First-principles data

Experimentally, ZnS (sphalerite, F-43m) has a band gap of 3.8 eV (p-type).
Task: estimate the GGA-PBEsol result for zinc sulphide (No. 156).
Answer: calculated smallest direct gap 2.099 eV

Q: What does GW (G0W0@r2SCAN) give for ZrSi4C5 (No. 156)?
A: The calculated smallest direct gap is 1.564 eV.

Task: estimate the r2SCAN50 result for Mg3Zn3S4Se2 (No. 156).
Answer: calculated smallest direct gap 5.715 eV

As measured, unstrained MgBi2O6 (trirutile, P42/mnm) has a band gap of 1.66 eV (powder, UV-Vis diffuse reflectance).
Task: estimate the HSE result for trirutile-type MgBi2O6 (+2% biaxial (001) strain at constant perpendicular cell length).
Answer: calculated smallest direct gap 0.860 eV and median photon energy of the optical transitions 6.459 eV

Task: estimate the GLLB-SC result for ordered ZnSn0.75Si0.25P2 (No. 5) (+2.4% (001) biaxial strain).
Answer: calculated smallest direct gap 1.604 eV

Q: What does HSE give for Mg4ZnS5 (R3m)?
A: The calculated smallest direct gap is 3.900 eV.

Task: estimate the DD-RSH-CAM result for C4H6Se2 (No. 14).
Answer: calculated smallest direct gap 3.455 eV

Task: estimate the vdW-DF-cx result for ordered Ta1.5Nb0.5O5 (No. 8) (+1.6% (001) biaxial strain).
Answer: calculated smallest direct gap 1.735 eV

Q: What does RS-DDH give for C9H5N (No. 2) (at 2 gigapascals)?
A: The calculated smallest direct gap is 4.856 eV.

Q: What does HSE give for Ag2GeSTe2 (Cmc21) (+1.6% uniaxial strain along [100])?
A: The calculated smallest direct gap is 0.888 eV and the median photon energy of the optical transitions is 3.748 eV.

Experimentally, CdS (P63mc) has a band gap of 2.42 eV (bulk).
Task: estimate the HSE result for cadmium sulphide (No. 63).
Answer: calculated smallest direct gap 2.025 eV

Task: estimate the HSEsol result for CaTlO6I (No. 149).
Answer: calculated smallest direct gap 3.401 eV

Experiment gives unstrained AgGaS2 (I-42d) a band gap of 2.67 eV.
Q: What does B3LYP give for AgGaS2 (P3m1) (on the lattice of AgAlS2)?
A: The calculated smallest direct gap is 2.301 eV, the c11 is 74.33 GPa, the c12 is 107.6 GPa, the c13 is 47.87 GPa, the c33 is 176.6 GPa and the c44 is 15.20 GPa.

Q: What does r²SCAN give for Y2CN2O2 (No. 164)?
A: The calculated smallest direct gap is 4.392 eV.

Q: What does MN15-L give for Sr3PbH2 (No. 63)?
A: The calculated smallest direct gap is 0.192 eV.

When C4H10N2O4 (P212121) at ambient pressure is measured, the optical gap is 5.1 eV (single crystal, UV-vis absorbance and diffuse reflectance edge).
Q: What does HSE06+D3(BJ) give for C4H10N2O4 (No. 19) (at 4 gigapascals)?
A: The calculated smallest direct gap is 6.760 eV.

Task: estimate the GGA-PBEsol result for SrSO3 (P21/m).
Answer: calculated smallest direct gap 4.354 eV

Task: estimate the HSEsol result for AlInSe3 (No. 160).
Answer: calculated smallest direct gap 2.025 eV

Task: estimate the HSE result for KLaHf2O6 (No. 123) (at the lattice parameters of KLaTi2O6).
Answer: calculated smallest direct gap 5.257 eV

Task: estimate the RS-DDH result for BeGa2Te4 (No. 82) (+2% biaxial (001) strain at constant perpendicular cell length).
Answer: calculated smallest direct gap 1.711 eV

Q: What does DD-r2SCANH give for Cs2GeBr3Cl2I (No. 8)?
A: The calculated smallest direct gap is 2.305 eV.

Q: What does ωB97X give for Bi3SbTe3 (P21/m) (on the lattice of Bi3SbSe3)?
A: The calculated smallest direct gap is 4.111 eV.

Q: What does HSE give for Ti2SnPtS8 (No. 156) (-0.8% (0001) biaxial strain)?
A: The calculated smallest direct gap is 1.308 eV.

Q: What does r2SCAN+D3(BJ) give for HfSn3SSe7 (P3m1)?
A: The calculated smallest direct gap is 1.304 eV.